DFT results

In2S2Se (I4_1md, #109), substitutional Po impurity at the S site (PoS), 1 in every 16 substituted
functional: HSE06 hybrid DFT
calculated width of the largest electronic gap close to E_F: 2.373 eV
calculated energy gap between occupied and unoccupied states: 2.373 eV

Bi2S2Te (R3m, #160)
functional: HSE06+D3(BJ)
calculated width of the largest electronic gap close to E_F: 1.249 eV
calculated energy gap between occupied and unoccupied states: 1.249 eV

Cd7S4Se3 (R3m, #160), neutral Cd vacancy (VCd) (site 3 of 7), supercell of 42 atoms
functional: HSE06 hybrid DFT
calculated width of the largest electronic gap close to E_F: 1.519 eV
calculated energy gap between occupied and unoccupied states: 0.000 eV

Ba3Tm2O5Cl2 (I4/mmm, #139)
functional: r2SCAN meta-GGA
remark: doubtful
calculated width of the largest electronic gap close to E_F: 1.456 eV

ordered MoS1.25Te0.75 (Pm, #6), neutral S self-interstitial (S_i), supercell of 24 atoms
functional: r2SCAN50
remark: doubtful: the cells may be in different spin or electronic states, so their differences needn't come from the stated change
calculated width of the largest electronic gap close to E_F: 2.154 eV
calculated energy gap between occupied and unoccupied states: 2.154 eV

lead cadmium telluride PbCd2Te3 (Pmn2_1, #31), substitutional Sn impurity at the Pb site (SnPb), 1 in every 4 substituted
functional: HISS
calculated width of the largest electronic gap close to E_F: 1.913 eV
calculated energy gap between occupied and unoccupied states: 1.913 eV

HfSnS2Se2 (C2/m)
functional: LAK
calculated width of the largest electronic gap close to E_F: 1.247 eV
calculated energy gap between occupied and unoccupied states: 1.247 eV

ordered Hg0.5Zn0.5S0.5Te0.5 (P3m1, #156), neutral Zn vacancy (VZn) (site 1 of 3), supercell of 36 atoms
functional: AM05
calculated width of the largest electronic gap close to E_F: 0.365 eV
calculated energy gap between occupied and unoccupied states: 0.000 eV

ordered In0.25Ga0.75P (Amm2, #38), substitutional Mg impurity at the In site (MgIn), 1 in every 4 substituted
functional: r2SCAN+rVV10
calculated width of the largest electronic gap close to E_F: 1.422 eV
calculated energy gap between occupied and unoccupied states: 0.000 eV

wurtzite GaP (P6_3mc, #186), substitutional Al impurity at the Ga site (AlGa), 1 in every 24 substituted
functional: HISS
calculated width of the largest electronic gap close to E_F: 2.499 eV
calculated energy gap between occupied and unoccupied states: 2.499 eV
measured: GaP (P63mc): band gap = 2.19 eV (nanostructure, film, 10 K, photoluminescence excitation)

BaO6Br2 (C2/c), neutral O vacancy (site 2 of 3), 36-atom cell
functional: DD-RSH-CAM
calculated width of the largest electronic gap close to E_F: 6.777 eV
calculated energy gap between occupied and unoccupied states: 6.777 eV

Ag2AlAsS4 (P1, #1), substitutional P impurity at the As site (PAs), 1 in every 4 substituted
functional: optB88-vdW
remark: doubtful: the cells may differ in a second way, such as a distortion that only some of them made, so their differences needn't come from the stated change
calculated width of the largest electronic gap close to E_F: 1.355 eV
calculated energy gap between occupied and unoccupied states: 1.355 eV